Ga27As26N (space group P1) by HSE06 → formation enthalpy -0.42 eV atom⁻¹
La₈V₇SbO₃₂ (space group P1), no spin by HSE06 → formation enthalpy -3.02 eV atom⁻¹
zirconium telluride ZrTe₅ (space group Cmcm) by r2SCAN+rVV10 → formation enthalpy -0.57 eV atom⁻¹
BeSiAsP (space group I2₁2₁2₁) by HSE06 → formation enthalpy -0.37 eV atom⁻¹
orthorhombic CaZrO3 (space group Pnma) by r2SCAN+rVV10 → formation enthalpy -3.65 eV atom⁻¹ [lab value: formation enthalpy -1776 kJ/mol (powder, 298.15 K, hydrofluoric acid solution calorimetry)]
Sr3Au4Si4 (space group Immm) by r²SCAN → formation enthalpy -0.63 eV atom⁻¹
Magnéli phase V₇O₁₃ by r2SCAN+U+rVV10 → formation enthalpy -2.49 eV atom⁻¹ [lab value: formation enthalpy -4811.5 kJ/mol (298 K)]
Ta-Nb compound Ta₅Nb₄ (space group Fmmm) by r²SCAN → formation enthalpy 0.00 eV atom⁻¹